DFT results

At the DFT (PBEsol) level, ZnPbO₃ [#155] shows an elastic stiffness constant C33 of 187.0 GPa, an elastic stiffness constant C44 of 37.94 GPa, a VRH Poisson's ratio of 0.362, an aggregate compressional wave velocity VP of 4.861 km s⁻¹, a transverse elastic wave velocity in the polycrystal of 2.257 km s⁻¹ and a Debye characteristic temperature from elastic data of 327.6 K.
At the r2SCAN meta-GGA level, Zr₂PdSi₂ [#127] shows a density ρ of 6.762 g/cm^3, a mean NN distance of 2.540 Å, a cell parameter a of 6.461 Å, a c of 4.060 Å and an avg. NN distance at the Zr site (15 neighbors) of 3.065 Å.
At the RS-DDH+SOC level, RbKTiCl6 [I-4] shows a calculated band gap of 4.69 eV.
According to DFT-LDA, rock-salt CaO [Fm-3m] has an average volume per atom of 13.1 Å³/atom. Measurements on it find a volume of 13.92 Å³/atom (300 K, diffraction).
At the rev-vdW-DF2 level, SrAlGeH [#156] shows a conduction-band effective mass of 0.22 m_0.
At the r²SCAN+D3(BJ) level, ordered CdS₀.₂₅Te₀.₇₅ [#215] shows a conduction-band effective mass of 0.10 m_0.
At the AM05 level, Sc₄Sb₃Se [#65] (remark: doubtful: it includes the strain energy of another functional's geometry) shows a formation enthalpy of -1.14 eV atom⁻¹.
At the DFT-LDA level, RbV2S2O [P4/mmm] shows a near-Fermi-level density of states (DOS, window half-width ≈ 0.4 eV) of 0.442 states/eV per atom and a maximum local spin moment of 1.514 μB.
According to DFT (PBEsol), ordered PbS₀.₂₅Se₀.₇₅ [#123] has an average volume per atom of 27.7 Å³/atom.
According to DFT (PBEsol), ordered Cd₀.₈Zn₀.₂Se₀.₆S₀.₂Te₀.₂ [#5] (Imm2-ordered, unlike-pair fraction 20%) (remark: doubtful: it relaxed to a cell whose proportions differ from the given one's by over 8%) has a total energy minus that of the Imm2 configuration in which 40% of pairs are unlike of 1.591 meV/atom.
At the r2SCAN meta-GGA level, CdHfN₂ [#141] shows an elastic stiffness constant C33 of 209.6 GPa, an elastic stiffness constant C44 of 110.6 GPa, a VRH Poisson's ratio of 0.284, an aggregate compressional wave velocity VP of 5.566 km s⁻¹, a transverse elastic wave velocity in the polycrystal of 3.057 km s⁻¹ and a Debye characteristic temperature from elastic data of 435.0 K.
According to HSE06 hybrid DFT, Cu₂Ni₂TeO₆ [#12] has a formation enthalpy of -0.95 eV atom⁻¹.
At the OFR2 level, 15R-silicon carbide shows a conduction-band effective mass of 0.35 m_0. Experimentally, SiC (R3m) has an electron mass of 1 m_e (15R).
According to RPA@r²SCAN, V₂Se₃SH₂ [#160] has a formation enthalpy of -0.58 eV atom⁻¹.
According to r2SCAN meta-GGA, CoPtCuAl₃ [#65] has a density ρ of 8.569 g/cm^3, a mean NN distance of 2.502 Å, a cell parameter a of 4.089 Å, a lattice parameter b of 12.34 Å, a c of 12.24 Å and an avg. NN distance at the Co site (14 neighbors) of 2.662 Å.
At the r²SCAN+D3(BJ) level, TiNAt [Pmmn] shows a density ρ of 6.911 g/cm^3, a mean NN distance of 2.312 Å, a cell parameter a of 3.566 Å, a lattice parameter b of 3.966 Å, a c of 9.235 Å and an avg. NN distance at the Ti site (4 neighbors) of 2.022 Å.
At the r²SCAN+rVV10 level, Hf4NbS8Te2 [P3m1] shows an elastic stiffness constant C33 of 38.49 GPa, an elastic stiffness constant C44 of 10.62 GPa and a VRH Poisson's ratio of 0.220.
At the PET-OMat-S+D3(BJ) (machine-learned potential) level, AgS₂TaO₇ [#63] (-0.8% biaxial strain parallel to (100)) shows an average volume per atom of 13.8 Å³/atom.
According to DFT-LDA, Pb₇SiC₄ [#156] has a near-Fermi-level density of states (DOS, window half-width ≈ 0.4 eV) of 0.309 states/eV per atom.
At the PET-OMAD-S (machine-learned potential) level, Cs₂GeCl₅Br [#107] (-1.5% uniaxial deformation along [001]) shows a ΔE vs. the undeformed cell of 0.289 meV/atom and an axial stress under uniaxial loading (tensile positive) of -0.198 GPa.
At the r2SCAN meta-GGA level, Au4ZnCdO8 [F-43m] shows a density ρ of 9.512 g/cm^3, a mean NN distance of 2.130 Å, a cell parameter a of 9.141 Å and an avg. NN distance at the Au site (6 neighbors) of 2.197 Å.
At the r²SCAN+rVV10 level, NbPt₃S₈ [#164] (+3.6% biaxial strain parallel to (0001)) shows a near-Fermi-level density of states (DOS, window half-width ≈ 0.4 eV) of 0.238 states/eV per atom.
According to r2SCAN meta-GGA, MnCu₅As [#123] (P = 10 GPa) has a (V − V0)/V0 of -6.774 %.
According to HSE06 hybrid DFT, ordered Si₀.₁₂₅Ge₀.₈₇₅ [#115] (P = 1.5 GPa) has a calculated band gap of 0.83 eV.